DFT results

FeIr₅ [Cmmm], uniaxial strain ∥ [100]: -1.2% / HSE06 / total magnetic moment per atom 0.00 μB/atom
VRh [P2/m], (001)-plane biaxial strain: +1% / r2SCAN / atomic volume 13.6 A^3/atom; vs experiment: unstrained VRh (P4/mmm): volume = 13.58 Å³/atom (diffraction)
ZnLaPt₂Al₂ [P3̄m1] / LDA / electronic DOS in a window of about ±0.2 eV centered on the Fermi energy 0.496 states/eV per atom
Mg2In [P-62m] / optB88-vdW / calculated band gap Eg 0.00 eV; vs experiment: band gap = 0 eV (a metal, no gap)
MoSiSb [I4mm] / PET-OMAD-S (machine-learned potential) / lowest optical phonon frequency at Γ (imaginary shown as negative) 153.6 1/cm
CoIrGe2 [Pmn21], -1% uniaxial strain along [010] / LDA / calculated band gap Eg 0.00 eV
Pb₂CdS₂Se [P3̄m1], P = 2 GPa / HSE06 / calculated band gap Eg 1.08 eV
Pt₇Ni [Fm3̄m] / PBEsol+SOC / electronic DOS in a window of about ±0.2 eV centered on the Fermi energy 1.610 states/eV per atom / max. atomic spin moment ms 0.783 Bohr magnetons / magnitude of the largest atomic orbital magnetic moment 0.057 Bohr magnetons
IrNi2Cu [P4/mmm] / PET-OMat-S (machine-learned potential) / frequency of the highest optical mode at Γ in the computed cell 260.9 1/cm
ordered Ta₀.₆Nb₀.₄ [R3̄m] / HISS / calculated band gap Eg 0.00 eV
Ti₂CuAs₄ [P4̄m2] / r2SCAN / electron-phonon resistivity at 300 K 34.3 μΩ-cm
In2GaAsSb2 [P-4m2], at 8 GPa / PET-MAD-S 1.6 (machine-learned potential) (remark: without LO-TO splitting) / maximum zone-center phonon frequency (no LO-TO splitting) 253 1/cm